| compound | symmetry | system | theory | magnetic moment [μB/atom] | lab value |
|---|---|---|---|---|---|
| NiPdCoRu | Pmmm, orthorhombic | (001)-plane biaxial strain: -1.5% | DFT-PBEsol | 0.97 | - |
| Al2Ga3Mn5 | C2/m, monoclinic | magnetic ordering: ferromagnetic | LDA (VWN) | 1.19 | - |
| NiPt | P4/nmm, tetragonal | lattice parameters set to RuNi values | DFT-PBEsol | 0.41 | unstrained Ni0.5Pt0.5 (alloy, Fm-3m): saturation moment per atom 0.22 μB (average moment per atom) |
| MnSiN2 | Pna21 | +1% biaxial strain in the (010) plane, other dimensions held | DFT-PBEsol | 0.00 | - |
| Li2MnSiO4 | Fmm2 | +0.5% biaxial strain in the (100) plane | DFT-PBEsol | 0.00 | - |
| Ba2FeWO6 | I4/mmm | - | DFT-r2SCAN | 0.00 | - |
| CoBr2 | - | two-dimensional crystal | DFT-r2SCAN | 1.00 | - |
| Mo3Fe5 | Im-3m, cubic | +3.6% biaxial strain parallel to (111), zero out-of-plane strain | DFT-PBE | 1.28 | - |
| Mn3CoLi2O8 | R3m, rhombohedral | +1% biaxial strain parallel to (0001), zero out-of-plane strain | PBEsol+U | 0.43 | - |
| MnNb | Cmmm, orthorhombic | - | DFT-PBE | 0.29 | - |
| Al2V2Rb2O7 | P1, triclinic | - | DFT-r2SCAN | 0.31 | - |
| MnCaSSe | Cm, monoclinic | uniaxial [100] strain of +0.8% | DFT-PBE | 0.00 | - |
| Cr3MoO8 | P2/m, monoclinic | uniaxial [001] strain of -1.6% | LAK | 0.62 | - |
| Pb2TiRuO6 | Pmm2 | +1.6% biaxial strain in the (001) plane | DFT-r2SCAN | 0.20 | - |
| PtPd4CoSi3 | Pm | +2.25% shear strain between [001] and [010] | WC | 0.09 | - |
| Sr2RhO4 | I4/mmm | - | r2SCAN+rVV10 | 0.16 | - |